HISS gives the InBiO₂(10-10) surface (P6₃/mmc) (5.8 Å thick film) (remark: doubtful) an E_vac − E_F of 3.78 eV.

r²SCAN gives the BaAu₂AgGa(100) surface (I-4m2) (6.7 Å thick film) a density of states N(E) averaged over approximately E_F ± 0.2 eV of 0.371 states/eV per atom.

r²SCAN+D3(BJ) predicts that 1T-TiTe2 (P-3m1) has a volume of 27.0 Å^3/atom. When it is measured, the volume is 26.76 Å³/atom (diffraction).

r²SCAN predicts that Y₂SiSe (P4/mmm) has a density of states N(E) averaged over approximately E_F ± 0.4 eV of 0.217 states/eV per atom.